Computed values

Cl6KPuU (P-31c, trigonal) by r2SCAN+U -> atomic volume 34.2 Å3/atom
CN6Si4Y2 (P21/c, monoclinic) by r2SCAN shifted to the HSE06 gap -> long-wavelength limit of the optical refractive index n_∞ 2.22, ε_inf 4.91, refractive index at 589 nm 2.27, Δn (long-wavelength limit) 0.025, Δn at 589 nm 0.026, Abbe number (ν_d) 31
Cl4CsCuK (P21/m, monoclinic) by r2SCAN+U+rVV10 -> E_above_hull 34 meV per atom, crystallographic density D_x 3.11 g/cm³
MgRh2Zn2 (P4/mbm, tetragonal) by r²SCAN -> ΔH_f -0.42 eV/atom
GeMnZn2 (P4/mmm, tetragonal) by r²SCAN -> magnetic moment per atom 0.00 μ_B/atom
Li4InRh3O8 (R-3m) by r²SCAN -> In 5s PDOS per atom integrated over occupied states 0.6, centroid of the occupied In 5s PDOS (E_VBM = 0) -5.92 eV, In 5p PDOS per atom integrated over occupied states 0.7, centroid of the occupied In 5p PDOS (E_VBM = 0) -5.33 eV, Rh 4d PDOS per atom integrated over occupied states 7.4, centroid of the occupied Rh 4d PDOS (E_VBM = 0) -2.34 eV
Sc3Pd2Si4 (C2/m) by r²SCAN -> K_0 125 GPa
Au3Mn2Pd3 (Immm, orthorhombic) by r²SCAN -> Mn atomic magnetic moment μ(Mn) 4.14 Bohr magnetons
Ge3Ho3Ru2 (Cmcm, orthorhombic) by r²SCAN -> shortest Ru–Ge bond length 2.43 Å, shortest Ho–Ge bond length 2.92 Å
Br2ILiSr (P21/m, monoclinic) by r2SCAN+rVV10 -> theoretical band gap 4.72 eV
CdO6SrTi2 (C2/c, monoclinic) by r²SCAN -> average Bader volume of Sr 17.4 Å3, average Bader volume of Cd 18.3 Å3, average Bader volume of Ti 7.9 Å3, average Bader volume of O 16.8 Å3
Ag2AsS4Te (P1, triclinic) by r2SCAN+rVV10 -> R at λ = 450 nm 28 %, R at λ = 550 nm 27 %, R at λ = 633 nm 26 %, R at λ = 650 nm 26 %
CeCl6RbSc (C2/c, monoclinic) by r2SCAN+U -> m_e* along a 17 m_e, electron effective mass along the b axis 36 m_e
Sr2PuO5 (C2/c) by r²SCAN -> abs(m_spin) on Pu (SOC) 1.75 Bohr magnetons
FeGe2O9Sr3 (P-3m1, trigonal) by r2SCAN+U -> interband part of Im ε(ω) at a photon energy of 3 eV 2.8, interband part of Im ε(ω) at a photon energy of 5 eV 1.1
CaAgAu2 (Pmmn) by r²SCAN -> interband part of Im ε(ω) at a photon energy of 0.5 eV 29, interband part of Im ε(ω) at a photon energy of 0.75 eV 36, interband part of Im ε(ω) at a photon energy of 1 eV 49, interband part of Im ε(ω) at a photon energy of 1.25 eV 38, interband part of Im ε(ω) at a photon energy of 1.5 eV 27, interband part of Im ε(ω) at a photon energy of 2 eV 9.9
BaBr6In2 (R3, rhombohedral) by r2SCAN+rVV10 -> shortest In–Br bond length 2.67 Å, shortest Ba–Br bond length 3.25 Å
Bi2MgO6Ti (P4mm, tetragonal) by r²SCAN -> O 2p PDOS per atom integrated over occupied states 5.0, centroid of the occupied O 2p PDOS (E_VBM = 0) -3.08 eV
Au4PdSn3Sr2 (P-4m2, tetragonal) by r²SCAN -> interband part of Im ε(ω) at a photon energy of 3 eV 6.7, interband part of Im ε(ω) at a photon energy of 5 eV 6.5
Y2Ir3Ge5 (Ibam) by r²SCAN -> R at λ = 450 nm 43 %, R at λ = 550 nm 42 %, R at λ = 633 nm 41 %, R at λ = 650 nm 43 %
AsBa2NNi (P4/mmm, tetragonal) by r²SCAN -> Ba 5p PDOS per atom integrated over occupied states 6.0, occupied Ba 5p band center relative to the Fermi level -13.46 eV, Ni 3d PDOS per atom integrated over occupied states 8.6, occupied Ni 3d band center relative to the Fermi level -2.14 eV, As 4s PDOS per atom integrated over occupied states 1.8, occupied As 4s band center relative to the Fermi level -9.49 eV
Ir2Ni8Zn (C2/m, monoclinic) by r²SCAN -> abs(m_spin) on Ir (SOC) 0.52 Bohr magnetons, net spin magnetic moment including spin–orbit interaction 5.98 μB per formula unit
C13H18N2O7 (P1, triclinic) by r2SCAN+rVV10 shifted to the HSE06 gap -> direct absorption onset at α = 1 μm⁻¹ 5.00 eV, theoretical offset of the absorption onset above the band gap 0.06 eV, direct absorption onset at α = 10 μm⁻¹ 5.00 eV, direct absorption coefficient at 589 nm 0.00 per μm, theoretical maximum power conversion efficiency of a 0.5 μm thick solar cell from direct absorption 0.0 %
AsP (P-3m1, trigonal) by HSE -> theoretical band gap 0.24 eV; vs lab value: AsP (alloy, Cmce): band gap 0.23 eV (FTIR absorption)